Formula & Symmetry & Case & Functional & Remark & Result & experiment \\
\hline
RuCu3Al8 & C222 & +3.6% (010) biaxial strain & r2SCAN meta-GGA & - & density of states within about 0.4 eV of the Fermi energy 0.373 states/eV per atom; direction-averaged in-plane stress σip (positive for tension) 4.658 GPa & - \\
CoPdSi2 & P4mm & - & DFT-LDA & - & density of states within about 0.2 eV of the Fermi energy 0.486 states/eV per atom; average vF 3.577 10⁵ m/s & - \\
MgLa2NbO6 & R-3 & - & LAK & doubtful: a missing or small moment may come from starting with too little spin, or none & density of states within about 0.2 eV of the Fermi energy 0.436 states/eV per atom & - \\
RbY2TlSe4 & P-6m2 & +2% (11-20) biaxial strain & r2SCAN meta-GGA & doubtful & average electron effective mass 0.76 mₑ & - \\
Si3C4 & C2/m & +1.5% shear, axes [100] and [010] & r2SCAN meta-GGA & - & theoretical bandgap energy 1.0 eV & - \\
Zn2GaMg & Pmma & - & GGA-PBEsol & - & average volume per atom 16 Å^3/atom & - \\
ScPd5As & P4/mmm & - & MACE-MPA-0 (machine-learned potential) & - & Voigt–Reuss–Hill shear modulus 53.97 GPa; E_VRH 143.2 GPa; single-crystal elastic constant C11 188.0 GPa; single-crystal elastic constant C12 110.2 GPa; single-crystal elastic constant C13 108.1 GPa; single-crystal elastic constant C33 212.5 GPa & - \\
Mo6Al7 & R-3m & -2% strain applied along the [0001] axis & DFT-LDA & - & density of states within about 0.4 eV of the Fermi energy 0.560 states/eV per atom & - \\
PbTe & P6_3/mmc & +2% strain applied along the [0001] axis & MACE-MPA-0 (machine-learned potential) & - & average volume per atom 36 Å^3/atom & unstrained PbTe (Fm-3m): volume 33.36 Å³/atom (120 K, diffraction) \\
KAgPtF6 & P312 & - & r2SCAN meta-GGA & - & bulk modulus K 26 GPa & - \\
C14H8N2Se3 & Pca2_1 & - & MS0 & - & theoretical minimum direct band gap 1.385 eV & - \\
MgRuO4 & I41/amd & - & SCAN & - & net magnetization 0.0 Bohr magnetons per atom & - \\
HfPdAgAl & P-43m & - & revTPSS & - & theoretical bandgap energy 0.0 eV & - \\
Pb4TiRuO8 & Cmmm & - & MACE-MPA-0 (machine-learned potential) & without LO-TO splitting & top zone-centre optical mode 709 cm^-1 & - \\
chalcopyrite CdSnP2 & - & -2% (100) biaxial strain & HSE06 hybrid DFT & - & theoretical bandgap energy 1.3 eV & CdSnP2 (chalcopyrite, I-42d): band gap 1.16 eV (300 K, direct, undoped) \\
Zr5NbC5 & C2/m & - & optB88-vdW & - & density of states within about 0.4 eV of the Fermi energy 0.343 states/eV per atom & - \\
VSi4 & Im-3m & - & r2SCAN meta-GGA & - & ν (Hill average) 0.245; longitudinal wave velocity of the polycrystalline aggregate 8.351 km s⁻¹; polycrystalline transverse sound velocity 4.856 km s⁻¹; Debye temperature from elastic wave velocities 638.6 K & - \\
CSe2 & Pbcn & - & HSE06+D3 & doubtful & average electron effective mass 1.24 mₑ & - \\
ZnSb2O6 & P-31m & - & N12 & - & average electron effective mass 0.26 mₑ & - \\
FeCo8 & I4/mmm & - & SevenNet-l3i5 (machine-learned potential) & - & formation energy from the elements 0.0 eV per atom & - \\
Y2Sc2InN5 & C2/m & - & AM05 & - & average volume per atom 13 Å^3/atom & - \\
Al5Ga3Sb4As4 & Cm & - & CAM-B3LYP & - & theoretical bandgap energy 3.0 eV & - \\
CrGaBr2F & P4/mmm & ferromagnetic (100) planes stacked antiferromagnetically & HSE06 hybrid DFT & - & max. atomic spin moment ms 3.648 μ_B & - \\
MnAl6Sn2 & P-62m & - & DFT-LDA & - & average volume per atom 18 Å^3/atom & - \\
Cr2Hf2C3 & C2/m & - & PET-OMat-S (machine-learned potential) & - & formation energy from the elements -0.6 eV per atom & - \\
HfTaCoSi2 & I-4m2 & - & GGA-PBEsol & - & density ρ 10.32 g/cm³; mean nearest-neighbor separation 2.484 Å; lattice parameter a 3.614 Å; c lattice constant 11.69 Å; mean Ta-site bond distance (CN = 8) 2.796 Å & - \\
Sc2CoAs & Amm2 & +1.2% (010) biaxial strain & WC & - & density of states within about 0.2 eV of the Fermi energy 0.653 states/eV per atom; average vF 1.989 10⁵ m/s & - \\
Ga3Al5PAs7 & R3m & under 4.5 GPa & HSE06 hybrid DFT & - & lattice parameter a 3.925 Å; c lattice constant 76.89 Å; density ρ 4.367 g/cm³; mean nearest-neighbor separation 2.396 Å; min. Ga–1NN distance 2.336 Å; largest Ga–ligand distance in the first coordination shell 2.416 Å & - \\
Ni7Au2 & P-62m & - & MACE-MPA-0 (machine-learned potential) & - & single-crystal elastic constant C44 23.14 GPa; ν (Hill average) 0.408; longitudinal wave velocity of the polycrystalline aggregate 4.100 km s⁻¹; polycrystalline transverse sound velocity 1.617 km s⁻¹; Debye temperature from elastic wave velocities 233.3 K & - \\
NaRuFeP2 & I-4m2 & - & GGA-PBEsol & - & theoretical bandgap energy 0.0 eV & - \\
SrAuO2 & P4/mmm & - & r2SCAN meta-GGA & - & density ρ 8.665 g/cm³; lattice parameter a 4.231 Å; c lattice constant 3.389 Å & - \\
Sb2AsTe & C2/m & +4.5% shear, axes [010] and [100] & r2SCAN meta-GGA & - & density of states within about 0.4 eV of the Fermi energy 0.536 states/eV per atom; strain energy 3.448 meV per atom; shear stress component 0.943 GPa & - \\